Calculated properties

Ga3AlPAs3 (Amm2), -0.8% uniaxial strain along [010] by PET-OMAD-S (machine-learned potential) → volume 22.0 Å³ per atom
VTaN2 (P3m1), uniaxial [0001] strain of -1% by PET-OMat-S (machine-learned potential) → energy relative to the unstrained cell 1.607 meV/atom, uniaxial stress, positive in tension -4.787 GPa
cubic TaKO3, under biaxial strain of -0.8% in the (001) plane by PBE0@PBE → calculated band gap 4.60 eV; vs experimental value: unstrained TaKO3 (perovskite, Pm-3m): band gap 3.6 eV
ZnGeO3 (C2/c) by MACE-MPA-0 (machine-learned potential) → formation energy -1.71 eV per atom
CoCl2, sheet, +2% uniaxial strain in its plane, at right angles to a shortest lattice vector by MACE-MPA-0 (machine-learned potential) → energy relative to the unstrained cell 1.709 meV/atom, uniaxial stress, positive in tension 0.753 N/m
rock-salt YP (Fm-3m) by LDA (remark: without LO-TO splitting) → highest zone-center phonon 264 cm⁻¹
perovskite ZrBaS3 (Pnma), under biaxial strain of +3% in the (010) plane by CHGNet 0.3.0+D3(BJ) (machine-learned potential) → volume 25.5 Å³ per atom
Mn3Zn2O8 (C2/m) by PBE → magnetic moment 0.69 μB per atom
Ga3PAs2 (I-4m2) by GW (G₀W₀@PBE) → calculated smallest direct gap 1.373 eV
NbCrC (P2/m) by LDA → formation energy -0.29 eV per atom
hexagonal WC by PBE (remark: without LO-TO splitting) → highest zone-center phonon 610 cm⁻¹
Y3GaN4 (P-43m) by AM05 → volume 16.1 Å³ per atom
Mo3Nb2HfN6 (P-6m2), P-6m2 ordered phase, 0% dissimilar pairs by PBEsol → density of states within about 0.4 eV of the Fermi level 0.486 states/eV per atom, energy relative to the P3m1 order -6.161 meV/atom
delta′-Ti2N, under biaxial strain of +0.8% in the (001) plane by PET-MAD-S 1.6 (machine-learned potential) → energy relative to the unstrained cell 1.977 meV/atom, mean in-plane stress, positive in tension 3.086 GPa
rock-salt TaC (Fm-3m), uniaxially strained by +3% along [001], zero transverse strain by PET-MAD-S 1.6 (machine-learned potential) → lowest optical phonon at the zone centre (negative if imaginary) 420.0 cm⁻¹
WTaCN (Pmm2) by PBE → formation energy -0.55 eV per atom
ScAs (P6_3/mmc), initial structure: NiAs type by r2SCAN → formation energy -1.53 eV per atom; vs experimental value: ScAs (Fm-3m): formation enthalpy -268 kJ/mol, or -1.39 eV/atom (298 K, thermochemical tables)
2H-GaAs by PBEsol0 → calculated band gap 1.97 eV; vs experimental value: GaAs (sphalerite, F-43m): band gap 1.43 eV (at Γ)
Ni3IrSi4 (Pm) by PBE → volume 12.9 Å³ per atom
GeBiSb3Te7 (P3m1), uniaxial [1-100] strain of -0.8% by PBE0@PBE (remark: doubtful: the step to a band edge, which was taken from another method's bands, may not hold here) → calculated smallest direct gap 0.791 eV
SrZrNi2Sb2 (R3m) by MACE-MPA-0 (machine-learned potential) → volume 22.9 Å³ per atom
TlPbI2Br (P4/mmm) by PET-MAD-S 1.6 (machine-learned potential) → volume 46.0 Å³ per atom
Pb2SnTiO6 (P4mm), at 3 GPa by LDA → volume 12.5 Å³ per atom
InYN2 (R-3m), at a pressure of 3 GPa by PBEsol → lattice constant a 3.390 Å, lattice constant c 15.86 Å, density 7.314 g/cm³, mean distance to the nearest neighbour 2.360 Å, shortest distance from Y to its first shell of neighbours 2.365 Å, longest distance from Y to its first shell of neighbours 2.365 Å